DFT results

Experiment gives unstrained SrCuO2 (Cmcm) a band gap of 1.42 eV (single crystal, 300 K, polarized absorption).
Task: estimate the HSE12s result for orthorhombic SrCuO$_2$ (strained +3.6% in shear between [010] and [001]).
Answer: calculated band gap E$_g$ 0.00 eV

Task: estimate the HSE06 hybrid DFT result for hexagonal Zn$_4$Pt$_2$InAl in P$\bar{6}$m2, No. 187.
Answer: calculated band gap E$_g$ 0.00 eV

Q: What does HSE06 hybrid DFT give for Zn2GeSiN4 in I-4 (-2% biaxial strain in the (001) plane)?
A: The calculated band gap E$_g$ is 4.19 eV.

Q: What does DD-RSH-CAM give for Y5InN6 in P2/m (+0.8% biaxial strain in the (010) plane)?
A: The calculated band gap E$_g$ is 1.76 eV.

Q: What does HSEsol give for KNbSe3 in Amm2?
A: The calculated band gap E$_g$ is 0.00 eV.

Task: estimate the HSE06 hybrid DFT result for orthorhombic Hg$_2$SeTe in Pmc2$_1$, No. 26.
Answer: calculated band gap E$_g$ 0.00 eV

Q: What does HSE06 hybrid DFT give for tetragonal Mo$_4$PdSi$_5$ in P4/mmm, No. 123 (lattice fixed to that of Ru$_4$PdSi$_5$)?
A: The calculated band gap E$_g$ is 0.00 eV.

In experiments on BaSe (Fm-3m), the band gap is 3.7 eV.
Q: What does HSE06 hybrid DFT give for rock-salt barium monoselenide in Fm$\bar{3}$m, No. 225?
A: The calculated band gap E$_g$ is 2.84 eV.

Task: estimate the CAM-B3LYP result for triclinic Ag$_2$Al$_2$Se$_2$TeS in P1, No. 1 (at 4 GPa).
Answer: calculated band gap E$_g$ 5.11 eV

Q: What does BLYP give for orthorhombic ZrSc in Pmma, No. 51 (1/1 SL)?
A: The calculated band gap E$_g$ is 0.00 eV.

Q: What does WC give for orthorhombic TiTaGe in Pmmn, No. 59?
A: The calculated band gap E$_g$ is 0.00 eV.

Experimentally, unstrained BN (hexagonal, P63/mmc) has a band gap of 6.0 eV (direct).
Q: What does B3LYP give for w-boron nitride (+2.4% [1$\bar{1}$00] uniaxial strain, lateral dimensions fixed)?
A: The calculated band gap E$_g$ is 7.35 eV.

Task: estimate the DFT-LDA result for tetragonal Pd$_4$S (tetrapalladium sulfide) in P$\bar{4}$2$_1$c, No. 114 (under uniaxial strain of +2% in the [110] direction).
Answer: calculated band gap E$_g$ 0.00 eV

Task: estimate the DD-r²SCANH result for tetragonal K$_2$GeMoN$_4$ in I$\bar{4}$, No. 82.
Answer: calculated band gap E$_g$ 3.89 eV

Q: What does rVV10 give for monoclinic In$_4$TeSe$_2$S in Cm, No. 8 (under biaxial strain of -1.5% in the (100) plane)?
A: The calculated band gap E$_g$ is 0.23 eV.

Q: What does DFT (PBEsol) give for tetragonal CsMgAs in P4/nmm, No. 129?
A: The calculated band gap E$_g$ is 1.16 eV.

Q: What does DFT (PBEsol) give for MgPb2HgTe4 in Pm (on the lattice of MgCd2HgTe4)?
A: The calculated band gap E$_g$ is 0.00 eV.

In experiments on unstrained AlAs (F-43m), the band gap is 2.16 eV.
Q: What does DFT (PBEsol) give for wurtzite aluminium arsenide (under uniaxial strain of -2.4% in the [0001] direction)?
A: The calculated band gap E$_g$ is 1.39 eV.

Q: What does HSE06 hybrid DFT give for tetragonal Cs$_2$SF$_4$Cl$_2$ in I4/m, No. 87 (lattice fixed to that of Cs$_2$SeF$_4$Cl$_2$)?
A: The calculated band gap E$_g$ is 3.08 eV.

Measurements on Ta2N (hexagonal, P63/mmc) find a band gap of 0 eV (metallic, no gap).
Q: What does HSE06 hybrid DFT give for hexagonal Ta$_2$N (tantalum heminitride) in P6$_3$/mmc, No. 194?
A: The calculated band gap E$_g$ is 0.00 eV.

Q: What does r²SCAN+SOC give for tetragonal Ir$_2$RhCu in P4mm, No. 99?
A: The calculated band gap E$_g$ is 0.00 eV.

Q: What does HSE06 hybrid DFT give for orthorhombic W$_2$TiCr$_3$ in Amm2, No. 38?
A: The calculated band gap E$_g$ is 0.00 eV.

Task: estimate the DFT (PBEsol) result for orthorhombic Nb$_4$VCr in Amm2, No. 38.
Answer: calculated band gap E$_g$ 0.00 eV

As measured, ZnO2 (Pa-3) has a band gap of 4.6 eV (nanostructure, optical absorption).
Task: estimate the DD-r²SCANH result for pyrite-type zinc dioxide (remark: doubtful: the k-points may have missed a band edge, or a crossing of bands).
Answer: calculated band gap E$_g$ 5.79 eV